Calculations on CaPb3Se4 in Pm-3m with r²SCAN+rVV10 yield a volume of 28.3 Å³ per atom.
With r²SCAN+rVV10, we obtain for IrSnS$_{4}$ in #10 a volume of 20.8 Å³ per atom.
Calculations on sodium niobate in #194 with r2SCAN meta-GGA yield a volume of 13.7 Å³ per atom. As measured, NaNbO3 (Pbcm) has a volume of 11.88 Å³/atom (diffraction).
Calculations on Ni$_{7}$B in #194 with r2SCAN meta-GGA yield a volume of 10.0 Å³ per atom.
Calculations on AlPt$_{3}$O$_{2}$ in #164 with r2SCAN meta-GGA yield a volume of 12.0 Å³ per atom.
Calculations on RuNiW in #129 with r2SCAN meta-GGA yield a volume of 13.5 Å³ per atom.
Calculations on AlGaPtO$_{5}$ in #13 with r2SCAN meta-GGA yield a volume of 10.0 Å³ per atom.
With r²SCAN+rVV10, we obtain for ordered Hf$_{0.2}$Ti$_{0.8}$Se$_{2}$ in #164 a volume of 22.7 Å³ per atom.